Experimentally, Ta3B4 (Immm) has a = 3.133 Å (on the paper's own axes). RPBE predicts that Ta3B4 (space group Immm) has a unit cell dimension a of 3.1576 angstrom, a b lattice parameter of 3.3176 angstrom and a lattice parameter c of 14.1268 angstrom.
r²SCAN predicts that polar orthorhombic HfO2 (Pca2₁) with C on 3.12% of anion sites, charge-compensated by vacancies on 3.12% of O sites (unstrained Hf32C2O60 supercell) (remark: not checked against measurements) has an a-axis length of 5.240 angstrom, a b lattice parameter of 5.000 angstrom and a lattice constant c of 5.091 angstrom.
r2SCAN+rVV10 gives zinc blende ZnO doped with Ti on 4.17% of cation sites, charge-compensated by cation vacancies on 4.17% of cation sites (zero stress, one Zn44Ti2O48 special quasirandom structure (SQS)) (remark: not checked against measurements) an a-axis length of 4.543 angstrom.
PBEsol gives zinc blende ZnO doped with Y on 12.5% of cation sites, charge-compensated by cation vacancies on 6.25% of cation sites (zero stress, one Zn39Y6O48 special quasirandom structure (SQS)) (remark: not checked against measurements) an a-axis length of 4.587 angstrom.
PBEsol gives Ruddlesden-Popper Sr4Ti3O10 with 2 Ca for Sr in 2 formula units (lowest arrangement found, stress-free, space group Pc, the ideal Ruddlesden-Popper cell's axes a ≤ b) (remark: not checked against measurements; the Ruddlesden-Popper cell can't hold tilts that may lower it) a unit-cell dimension a of 3.887 angstrom, a b-axis lattice constant of 3.887 angstrom, a lattice parameter c of 27.536 angstrom, a V per formula unit of 208.05 Å3, a mean metal–anion–metal bridging angle between octahedra of 169.7 degrees and a maximum lattice angle deviation from 90° of 0.3 degrees.
PBEsol predicts that a perovskite BaZrO3 supercell of 8 formula units with 1 Zr replaced by Al and another 1 by Nb (lowest arrangement found, stress-free, space group Pm-3m, pseudocubic axes a ≤ b ≤ c) (remark: not checked against measurements; its symmetry isn't settled) has a unit-cell dimension a of 4.133 angstrom, a b-axis lattice constant of 4.133 angstrom, a lattice parameter c of 4.133 angstrom, a V per formula unit of 70.60 Å3 and a mean metal–anion–metal bridging angle between octahedra of 180.0 degrees.
LDA predicts that polar o-ZrO2 with 12.5% of the cations replaced by Sc and 3.12% of the O sites left vacant as compensation ((001)-oriented film at 0% biaxial strain, single Zr28Sc4O62 special quasirandom structure) (remark: not checked against measurements) has an a-axis length of 5.148 angstrom, a b lattice parameter of 5.025 angstrom and a lattice constant c of 5.050 angstrom.
LDA predicts that planar-constrained hexagonal h-GaN with 8.33% of the cations replaced by Zn and 8.33% by Sn (zero stress, one Ga40Zn4Sn4N48 special quasirandom structure (SQS)) (remark: not checked against measurements) has an a-axis length of 3.309 angstrom and a lattice constant c of 4.723 angstrom.